According to PBE, B2 CoFe (Pm-3m, No. 221) has a N(E) within ~0.2 eV of E_F of 0.695 states/eV per atom, a spin polarization around the Fermi energy of -58.28 % and a maximum local spin moment of 2.809 μB. In the lab, it shows an ordered moment of 3 μB (CuZn type, for Fe, ordered state).

According to PBE, SrCu2O2 (I4_1/amd, No. 141) has a unit cell dimension a of 5.536 Å and a unit-cell edge length c of 9.830 Å. In the lab, it shows a = 5.48, c = 9.82 Å.

According to PW91, the (010) surface of Ni2Cu3Al5 (Cm, No. 8) (film 6.0 angstroms in thickness) (remark: doubtful: it includes the strain energy of another functional's geometry) has a surface formation energy of 1.6 J m⁻².

According to HSEsol, neutral chlorine on the arsenic site (ClAs) in Ca2AsCl (P3m1, No. 156) ((0001) biaxial strain ε = +1.5% (indexed on the ordered crystal's axes), 36 atoms per cell) has a calculated energy of the lowest unoccupied state relative to the highest occupied state of 0.682 eV and a maximum local spin moment of 0.000 μB.

At the PBEsol level, the (11-20) surface of Al2PAs (R3m) (17.8 Å film) shows a calculated band-gap energy of 0.9 eV.

According to PBE+D3, the (10-10) surface of SnGe (P63mc) (11.2 Å film, hydrogen-capped) has an IP of 4.1 eV.

At the PBEsol level, MgCdCr4Se8 (F-43m) shows a net spin moment of 0.9 Bohr magnetons per atom.

At the PBE+D3(BJ) level, PtSSe (P21/m) (remark: doubtful: the average over energy may be far from the value at the Fermi level itself, and can even change the other way) shows a N(E) within ~0.4 eV of E_F of 0.195 states/eV per atom.

At the SCAN level, the (111) surface of vacancy-ordered double perovskite Rb2TiCl6 (film 17.7 angstroms in thickness) (remark: doubtful: it includes the strain energy of another functional's geometry) shows a surface formation energy of 0.1 J m⁻².

According to PBEsol, SrCd2Sb2 (P-3m1) (remark: doubtful: it includes the strain energy of another functional's geometry) has a formation energy of -0.5 eV atom⁻¹.

At the PBE level, the (110) surface of fluorite-type LuH2 (Fm-3m) (5.3 Å film) (remark: doubtful: it includes the strain energy of another functional's geometry) shows a surface formation energy of 1.2 J m⁻².

At the rev-vdW-DF2 level, the (100) surface of TiGaSb (Fdd2, No. 43) (film 6.7 angstroms in thickness) shows a vacuum work function of 4.3 eV.

According to PET-MAD-S 1.6 (machine-learned potential), Si3CGe2 (Imm2, No. 44) has a cell volume per atom of 17 Å3/atom.

According to HSE06@PBE, the (100) surface of LiAg3Cl4 (C2/m, No. 12) (film 12.8 angstroms in thickness) has a calculated band-gap energy of 3.1 eV.

According to vdW-DF-cx, the (100) surface of ordered AlP0.6As0.4 (Imm2, No. 44) (film 5.9 angstroms in thickness) (remark: doubtful: it includes the strain energy of another functional's geometry) has a surface formation energy of 1.1 J m⁻².

At the PBEsol level, a neutral Co vacancy (4-fold site) in MgCo4O8 (R3m) (26-atom cell, from the pure elements) shows a defect formation enthalpy ΔH_f of 3.6 eV.